When the neutral V_H defect (site 1 of 4) in KH8N3 (C222_1) (48 atoms per supercell) is calculated with DFT (r2SCAN) (remark: doubtful), the highest spin moment of any atom is 0.299 μ_B.
We ran DFT (r2SCAN) on the Ag_Cu defect in Cu2SiTe4 (P-42m) (1 in every 8 substituted) and found that its N(E) within ~0.4 eV of EF is 0.652 states/eV per atom.
We ran DFT-PBEsol on the neutral Cu_i defect in Cs2Pt2NiSe4 (Fmmm) (36-atom simulation cell, with respect to the elemental phases) and found that its formation enthalpy is 1.88 eV.
When HfZrVSe6 (R3) is calculated with DFT (LDA), the spin polarization near EF is 60.23 % and the highest spin moment of any atom is 1.082 μ_B.
When a neutral Al vacancy (site 1 of 3) in Ga3Al3N2P4 (Pm) (24-atom cell) is calculated with hybrid DFT (HSE06) (remark: doubtful: the moment doesn't fit the electron count, so bands are partly filled on this k-mesh), the theoretical gap between the highest occupied and lowest unoccupied levels is 0.000 eV, the total spin magnetic moment of the cell is 2 μ_B and the highest spin moment of any atom is 0.311 μ_B.
When Sr4Zn3Ge (Pmm2) is calculated with DFT (r2SCAN), the cell parameter a is 4.479 Å, the b is 4.662 Å and the unit-cell parameter c is 11.81 Å.
We ran rev-vdW-DF2 on the Lu_Sc defect (next to 8 Mg and 6 Sc) in CaMg5Sc4 (P4/mmm) (1 in every 16 substituted) (remark: doubtful: it includes the strain energy of another functional's geometry) and found that its ΔE_sub is -0.05 eV.
When MgCdO2 (Pmmn) is calculated with MACE-MPA-0 (machine-learned potential), the arithmetic mean of the Voigt and Reuss shear moduli is 62.42 GPa, the isotropic Young's modulus in the Voigt–Reuss–Hill (VRH) scheme is 161.8 GPa, the ν_VRH is 0.296, the isotropic aggregate VP is 6.001 km s⁻¹, the transverse sound velocity vt of the polycrystalline aggregate is 3.228 km s⁻¹ and the elastic Debye temperature θD is 472.7 K.
When the (100) surface of ScPt2Zn (I-4m2) (3.8 Å film) is calculated with SCAN+rVV10, the theoretical bandgap is 0.00 eV.
When Mg2PbF6 (P-31m) is calculated with DFT-PBEsol, the volume per atom is 13.9 Å³/atom.
When GaAlNP (Pmc2_1) is calculated with r2SCAN+D3(BJ)-ATM, the effective mass of electrons is 0.28 m0.
We ran hybrid DFT (HSE06) on the neutral Mg_Ru defect in Mg2RuH6 (Fm-3m) (72-atom simulation cell, with respect to the elemental phases) (remark: doubtful: it includes the strain energy of another functional's geometry) and found that its formation enthalpy is 4.48 eV.
When S substituting for O (site 2 of 4) in Na4GeO4 (P-1) (1 in 16) is calculated with MS-PBEl, the theoretical largest spacing between adjacent energy levels near the Fermi level is 3.332 eV and the theoretical gap between the highest occupied and lowest unoccupied levels is 3.332 eV.
We ran hybrid DFT (HSE06) on the neutral Vac_V defect in ScVO4 (P2/c) (48 atoms per supercell) and found that its theoretical largest spacing between adjacent energy levels near the Fermi level is 2.127 eV, its theoretical gap between the highest occupied and lowest unoccupied levels is 2.127 eV, its total spin magnetic moment of the cell is 5 μ_B and its highest spin moment of any atom is 1.349 μ_B. In experiments on undoped ScVO4 (I41/amd), the optical gap is 3.49 eV (77 K, lowest band of the luminescence excitation spectrum).
When Cd7S4Se2Te (R3m) is calculated with DFT (LDA), the theoretical gap between the highest occupied and lowest unoccupied levels is 0.000 eV.
We ran HSEsol on TaMo2N3 (P-31m) and found that its N(E) within ~0.4 eV of EF is 0.356 states/eV per atom.